{"formula": "LiScTi2O6", "sg": "Pmc2_1", "xc": "DFT-r2SCAN", "bulk modulus [GPa]": 178}
{"formula": "VO2", "sg": "Pca2_1", "xc": "r2SCAN+U", "bulk modulus [GPa]": 234, "lab value": "VO2 (monoclinic M1, P21/c): bulk modulus = 213 GPa (300 K, high-pressure powder XRD)"}
{"formula": "VMoO5", "sg": "P4/n", "xc": "r2SCAN+U", "bulk modulus [GPa]": 27}
{"formula": "chalcopyrite CdGeAs2", "xc": "r2SCAN+rVV10", "bulk modulus [GPa]": 64, "lab value": "bulk modulus = 70 GPa"}
{"formula": "EuRhSi", "sg": "P4/nmm", "xc": "DFT-r2SCAN", "bulk modulus [GPa]": 72}
{"formula": "La6In2ON", "sg": "Fm-3m", "xc": "DFT-r2SCAN", "bulk modulus [GPa]": 70}
{"formula": "HgZrTe2", "sg": "P6_3/mmc", "xc": "DFT-r2SCAN", "bulk modulus [GPa]": 17}
{"formula": "ZrSiO", "sg": "P4/nmm", "xc": "DFT-PBE", "bulk modulus [GPa]": 172}